Simulation summary

Within DFT (r2SCAN), Ti2NbNi [Cmmm] is found to have a lattice constant a of 4.367 Å, a lattice constant b of 4.368 Å, a lattice constant c of 6.437 Å, a density of 6.689 g/cm³, a mean distance to the nearest neighbour of 2.675 Å and a mean distance from Ni to its 8 nearest neighbours of 2.636 Å.
Within DFT (r2SCAN), ScAu<sub>2</sub>Sb [I4/mmm] is found to have a lattice constant a of 4.231 Å, a lattice constant c of 8.901 Å, a density of 11.69 g/cm³ and a mean distance to the nearest neighbour of 2.992 Å.
In<sub>2</sub>AlN<sub>3</sub> [P-3m1] (+2.4% biaxial strain parallel to (0001)) was studied in DFT (r2SCAN), where its lattice constant a equals 3.226 Å, its lattice constant c equals 7.729 Å, its density equals 7.119 g/cm³, its mean distance to the nearest neighbour equals 2.234 Å, its shortest distance from N to its first shell of neighbours equals 2.160 Å and its longest distance from N to its first shell of neighbours equals 2.335 Å.
Within DFT (r2SCAN), Au<sub>3</sub>AgZn<sub>4</sub> [R-3m] is found to have a lattice constant a of 4.449 Å, a lattice constant c of 21.82 Å, a density of 12.79 g/cm³, a mean distance to the nearest neighbour of 2.695 Å, a shortest distance from Zn to its first shell of neighbours of 2.680 Å and a longest distance from Zn to its first shell of neighbours of 3.147 Å.
Within DFT (r2SCAN), Cu<sub>2</sub>HgSnS<sub>2</sub>Se<sub>2</sub> [C2] is found to have a lattice constant a of 12.55 Å, a lattice constant b of 5.716 Å, a lattice constant c of 5.731 Å, a density of 6.045 g/cm³, a mean distance to the nearest neighbour of 2.384 Å and a β of the conventional cell of 116.7 °.
Within DFT (r2SCAN), Sr2GeSe4 [Ama2] (-2.25% biaxial strain in the (001) plane) is found to have a lattice constant a of 10.13 Å, a lattice constant b of 10.42 Å, a lattice constant c of 7.581 Å, a density of 4.679 g/cm³, a mean distance to the nearest neighbour of 2.552 Å and a shortest distance from Se to its first shell of neighbours of 2.358 Å. As measured, Sr2GeSe4 (Ama2) has a = 10.284, b = 10.543, c = 7.411 Å (X-ray diffraction, on the paper's own axes). As measured, unstrained Sr2GeSe4 (orthorhombic, Ama2) has a density of 4.66 g/cm³ (calculated from lattice parameters).
Within DFT (r2SCAN), CsZnTlF<sub>4</sub> [I4mm] (uniaxial strain ε = +1% along [001]) is found to have a lattice constant a of 4.171 Å, a lattice constant c of 14.77 Å, a density of 6.189 g/cm³, a mean distance to the nearest neighbour of 2.260 Å, a shortest distance from Tl to its first shell of neighbours of 2.779 Å and a longest distance from Tl to its first shell of neighbours of 2.950 Å.
Within DFT (r2SCAN), Nb5Ni [Cmmm] (-1% biaxial strain in the (001) plane) is found to have a lattice constant a of 4.526 Å, a lattice constant b of 13.18 Å, a lattice constant c of 3.338 Å, a density of 8.725 g/cm³, a mean distance to the nearest neighbour of 2.714 Å and a shortest distance from Ni to its first shell of neighbours of 2.712 Å.
Within DFT (r2SCAN), ScMo<sub>5</sub> [C2/m] (at a pressure of 3 GPa) is found to have a lattice constant a of 10.11 Å, a lattice constant b of 3.165 Å, a lattice constant c of 6.335 Å, a density of 9.069 g/cm³, a mean distance to the nearest neighbour of 2.699 Å and a shortest distance from Sc to its first shell of neighbours of 2.809 Å.
Zr3Sn [Pm-3m] was studied in DFT (r2SCAN), where its lattice constant a equals 4.467 Å, its density equals 7.309 g/cm³, its mean distance to the nearest neighbour equals 3.159 Å and its mean distance from Zr to its 12 nearest neighbours equals 3.159 Å.
Mo<sub>3</sub>Cr [Immm] (+1% biaxial strain parallel to (001)) was studied in DFT (r2SCAN), where its lattice constant a equals 3.117 Å, its lattice constant b equals 4.408 Å, its lattice constant c equals 8.619 Å, its density equals 9.529 g/cm³, its mean distance to the nearest neighbour equals 2.650 Å and its shortest distance from Mo to its first shell of neighbours equals 2.641 Å.
Within hybrid DFT (HSE06), InBiTa<sub>2</sub>O<sub>8</sub> [P-1] is found to have a lattice constant a of 5.361 Å, a lattice constant b of 7.603 Å, a lattice constant c of 7.637 Å, a density of 8.842 g/cm³, a mean distance to the nearest neighbour of 1.978 Å and a shortest distance from Bi to its first shell of neighbours of 2.201 Å.